Computed values

Within PBE+D3(BJ), a neutral vacant Zr site in Hf$_2$ZrS$_6$ (space group P$\bar{3}$m1) (pure-element reservoirs, 36-atom supercell) is found to have a formation energy E$_f$ of 9.30 eV.
zinc tin diarsenide (space group R3m) was studied in DFT (PBE), where its cell parameter a equals 4.208 Å and its cell parameter along the c axis equals 20.58 Å.
HfZrN2 (space group P4/mmm) was studied in r2SCAN meta-GGA, where its DOS within ~0.4 eV of E$_F$ equals 0.313 states/eV per atom, its Voigt–Reuss–Hill shear modulus equals 162.9 GPa, its Young's modulus (Voigt–Reuss–Hill average) equals 408.6 GPa, its mixing enthalpy with respect to Fm$\bar{3}$m HfN and Fm$\bar{3}$m ZrN equals 4.491 meV per atom, its Poisson's ratio ν$_H$ in the Hill approximation equals 0.254 and its polycrystalline longitudinal sound velocity equals 6.860 km s⁻¹.
N substituting for O (site 3 of 3) in a sheet of SbAsO4 (1 in 16) was studied in DFT (PBEsol), where its total magnetic moment per cell equals 1 μ_B and its largest local spin magnetic moment μ$_{spin}$ equals 0.546 μ_B.
Within SevenNet-l3i5 (machine-learned potential), neutral N at an interstitial site in ZnAg$_3$ (space group Cmmm) (in the zinc-rich limit, using a cell of 32 atoms) is found to have a formation energy E$_f$ of 1.98 eV.
The (001) face of cassiterite (tin(IV) oxide) (film thickness 4.8 Å) was studied in r2SCAN meta-GGA, where its E$_{vac}$ − E$_{VBM}$ equals 6.52 eV. Measurements on SnO2 (P42/mnm) find an ionisation energy of 8.6 eV.
Ti$_2$VMoSi$_8$ (space group C222) was studied in DFT (PBE), where its DOS within ~0.4 eV of E$_F$ equals 0.379 states/eV per atom and its mixing enthalpy with respect to F222 TiMoSi$_4$ and F222 TiVSi$_4$ equals -0.238 meV per atom.
Within r2SCAN meta-GGA, the (001) face of 3C-metallic silver (film thickness 12.0 Å) (remark: doubtful: it includes the strain energy of another functional's geometry) is found to have a specific surface energy of 0.95 J/m². Experimentally, Ag (Fm-3m) has a mean surface energy of 1.14 J/m² (crystal-vapor).
The (11$\bar{2}$0) face of In$_2$AlSbAs$_2$ (space group P3m1) (film thickness 6.6 Å) was studied in DFT (PBE), where its average nearest-neighbor distance equals 2.604 Å, its vertical distance between the film's topmost and bottommost nuclei equals 5.325 Å and its minimum interatomic distance equals 2.447 Å.
Within DFT (PBEsol), BaSrZrTiO6 (space group F-43m) is found to have an electron band mass of 0.61 m_0.
Within DFT (PBE), the (11$\bar{2}$0) face of AuInTe$_2$ (space group R3m) (film thickness 9.1 Å) (remark: doubtful: it includes the strain energy of another functional's geometry) is found to have a specific surface energy of 0.12 J/m².
Within DFT (PBEsol), Se-site Sb (next to 2 Mo and 1 W) in a sheet of W$_2$MoS$_4$Se$_2$ (on 1 of 6 sublattice sites) (remark: doubtful) is found to have a vacuum work function of 5.71 eV.
Within DFT (PBE), a neutral Nb vacancy in TiNbO4 (space group I-4m2) (30-atom cell) is found to have a total magnetic moment per cell of 0.001 μ_B and a largest local spin magnetic moment μ$_{spin}$ of 0.000 μ_B.
Within DFT (PBEsol), W substituting for Re (site 3 of 3) in Re7B3 (space group P63mc) (7.14% W) is found to have a cell parameter a of 7.490 Å, a cell parameter along the c axis of 4.902 Å, a mean dopant-site bond length (CN = 2) of 2.280 Å and an atomic volume change ΔΩ/Ω$_0$ of 0.463 %.
Within DFT (PBE), Sb$_3$AlGa$_2$P$_2$As$_4$ (space group Cm) is found to have a ΔH$_f$ of -0.11 eV/atom.
A neutral Ge vacancy in Mg2GeSiO6 (space group R3) (40-atom cell, from the pure elements) was studied in SevenNet-0 (machine-learned potential), where its formation energy E$_f$ equals 10.00 eV.
ZnWO4 (space group P2/c) was studied in vdW-DF-cx, where its ΔH$_f$ equals -2.10 eV/atom. Experimentally, ZnWO4 (P2/c) has a formation enthalpy of -1273.8 kJ/mol (monoclinic, 298 K).
Within SevenNet-l3i5 (machine-learned potential), the (110) face of fcc gold (film thickness 4.3 Å) is found to have a specific surface energy of 0.95 J/m². Measurements on Au (Fm-3m) find a mean surface energy of 1.41 J/m² (near melting point).
Within EAM (force field), CoCuAl$_3$ (space group P3m1) is found to have a compression modulus of 90 GPa.
Within DFT (PBE), a neutral vacant O site (site 5 of 8) in ordered Hf$_{0.25}$Ti$_{0.75}$O$_2$ (space group Pm) (pure-element reservoirs, 24-atom supercell) is found to have a formation energy E$_f$ of 5.81 eV.
Within vdW-DF-C09, ordered MgS$_{0.5}$Te$_{0.5}$ (space group P3m1) is found to have a cell volume per atom of 28.0 Å³ per atom.
Sn$_2$PbGe$_5$Te$_2$Se$_6$ (space group Cm) was studied in rVV10 (remark: doubtful: the cell and its end members may not have kept one structure), where its mixing enthalpy with respect to Pm SnGe$_3$TeSe$_3$ and Pm SnPb$_3$TeSe$_3$ equals 24.25 meV per atom.
Within PBE+D3(BJ), a free-standing 2D crystal of Bi$_2$Sb$_2$STe$_5$ (space group Pm) (1 monolayer) (remark: doubtful) is found to have a CBM depth below vacuum of 4.50 eV.
V substituting for Ti in TiNbCN (space group P3m1) (1 in 9) was studied in DFT-LDA, where its DOS within ~0.4 eV of E$_F$ equals 0.339 states/eV per atom.
Within DFT (PBE), the (11$\bar{2}$0) face of ScVC$_2$ (space group R$\bar{3}$m) (film thickness 7.7 Å) is found to have a specific surface energy of 2.51 J/m².
Within HSE06@PBE, a neutral Hg-on-Cd antisite defect (site 1 of 2) in Cd$_2$HgZnTe$_4$ (space group I$\bar{4}$) (cell size N$_{atoms}$ = 40) is found to have a theoretical maximum bandgap in the neighbourhood of the Fermi energy of 0.953 eV and a theoretical E$_{LUMO}$ − E$_{HOMO}$ of 0.953 eV.
Within DFT (PBE), the (110) face of TiTaNbC$_3$ (space group I4mm) (film thickness 8.9 Å) is found to have a vacuum work function of 3.72 eV.
Within DFT (PBE), the (001) face of bct indium metal (film thickness 13.9 Å) is found to have a theoretical VBM–CBM gap of 0.00 eV. As measured, bulk In (I4/mmm) has a band gap of 0 eV (a metal, no gap).
Within PET-MAD-S 1.6 (machine-learned potential), the (110) face of gamma-copper monochloride (film thickness 13.4 Å) (remark: doubtful: the cells may differ in a second way, such as a distortion that only some of them made, so their differences needn't come from the stated change) is found to have a specific surface energy of -0.02 J/m².
The (111) face of wolfram (space group Im$\bar{3}$m) (film thickness 3.6 Å) was studied in DFT (PBE), where its DOS within ~0.2 eV of E$_F$ equals 1.648 states/eV per atom.
Within r2SCAN meta-GGA, CuAu-ordered AlGaAs2 (space group P-4m2) is found to have a cell parameter a of 4.019 Å and a cell parameter along the c axis of 5.677 Å.
Within r2SCAN meta-GGA, a neutral Mg-on-Al antisite defect in MgCdAl$_4$O$_8$ (space group F$\bar{4}$3m) (cell size N$_{atoms}$ = 28) is found to have a total magnetic moment per cell of 0.999 μ_B and a largest local spin magnetic moment μ$_{spin}$ of 0.157 μ_B.